First-principles data

1. BrSbSr$_{2}$, (001) slab, parent-cubic {100} orientation, thickness of about 10 Å, with replacement of the outermost antimony by bismuth: GW (G0W0 from r2SCAN) computed band gap E$_{g}$ 2.44 eV
2. LaN$_{2}$OTa (P2$_{1}$/m), (010) surface plane, 7.8 Å slab: hybrid DFT (HSE06) computed band gap E$_{g}$ 3.41 eV [experimental value: bulk LaN2OTa (C2/m): band gap 1.99 eV (powder, diffuse reflectance)]
3. PtSe$_{4}$Te (P$\bar{1}$), atomically thin sheet, 2-layer: HSEsol computed band gap E$_{g}$ 0.82 eV
4. Ag$_{2}$FeLa$_{5}$ (Pbam), (010) surface plane, 18.3 Å slab: HISS+SOC computed band gap E$_{g}$ 0.00 eV
5. BiC$_{2}$GeHf$_{4}$ (P$\bar{6}$m2), (11$\bar{2}$0) surface plane, 5.0 Å slab: HISS computed band gap E$_{g}$ 0.00 eV
6. Na2ThF6 (P-31m): hybrid DFT (HSE06) computed band gap E$_{g}$ 8.94 eV
7. AuBiSr (P$\bar{6}$m2), (11$\bar{2}$0) surface plane, 11.9 Å slab: hybrid DFT (HSE06) computed band gap E$_{g}$ 0.00 eV
8. NNi$_{2}$Ti$_{6}$ (C2/m): v2-sregTM computed band gap E$_{g}$ 0.00 eV